DFT results

Within PBE, F substituting for O (next to 3 Mg and 3 Zn) in Mg3ZnO4 (space group R-3m) (1 in 16) (remark: doubtful) is found to have a total spin magnetic moment of the cell of 0.124 μB and a max. atomic spin moment ms of 0.010 μB. Within r²SCAN, a 2D form of BN is found to have an IP of 6.04 eV. rock-salt AgBr (space group Fm3̄m, #225) was studied in PBE, where its static dielectric constant κ equals 17.1. Measurements on it find a static permittivity of 13.1 (at 2 MHz). Within optB86b-vdW, the high-pressure rhombohedral KO₃Cl(112̄0) surface (17.1 Å thin film) is found to have a calculated minimum vertical band gap of 5.223 eV. Experimentally, bulk KO3Cl (P21/m) has a band gap of 8.0 eV (reflection and photoemission yield spectra). Within revTPSS, C15b CaMgNi₄ is found to have an electronic density of states near the Fermi level (within about 0.4 eV) of 0.899 states/eV per atom. Within PBE, the ScGaAlN₃(112̄0) surface (space group P3m1, #156) (6.4 Å thin film) is found to have an IP of 4.63 eV. Within PBE, In₂GaAl₃P₆ (space group Cm, #8) is found to have an average volume per atom of 22.6 A^3/atom. Neutral Ni on the S site in NiS (space group P4₂/mmc, #131) (supercell size: 32 atoms) was studied in PBE, where its mean outward relaxation of the nearest neighbours around the defect equals 0.080 Å and its greatest distance moved by any host atom equals 0.083 Å. Within r²SCAN, the In₄AlP₂As₃(112̄0) surface (space group R3m, #160) (6.4 Å thin film) (remark: doubtful: it includes the strain energy of another functional's geometry) is found to have a surface energy per unit area of 0.67 J/m^2. Within PBEsol, Pb substituting for Ga in Ta3Ga2 (space group P4/mbm) (1 in 12) (remark: doubtful: it includes the strain energy of another functional's geometry) is found to have a ΔE_sub of 2.85 eV. Within PBEsol, a (001) thin film of Ta₃Ge₂Si₄ (film thickness ca. 13 Å, {0001} surface in the underlying hexagonal setting, Sn substitution at the outermost Si positions) is found to have a work function φ of 3.98 eV. A neutral Ti vacancy in BaTiO3 (space group Pm) (30-atom cell) was studied in PBE, where its mean outward relaxation of the nearest neighbours around the defect equals 0.217 Å and its greatest distance moved by any host atom equals 0.403 Å. Within PBE+D3(BJ), CuAu-ordered Ga₂SbAs (space group P4̄m2, #115) is found to have an E_mix (ref. GaSb and GaAs, both F4̄3m) of 29.51 meV per atom. Within optB86b-vdW, the trigonal LiNbO₃(112̄0) surface (5.1 Å thin film) is found to have an IP of 6.76 eV. FeB (space group Pnma, #62) was studied in PBE, where its total magnetic moment per atom equals 0.56 μ_B/atom. When FeB (Pnma) is measured, the saturation moment per atom is 0.56 μB (extrapolated to 0 K). A neutral C vacancy (next to 4 W) in WSiC₂ (space group P3m1, #156) (32-atom supercell, elemental reference states) was studied in vdW-DF-C09 (remark: doubtful: it includes the strain energy of another functional's geometry), where its E_f equals -0.01 eV.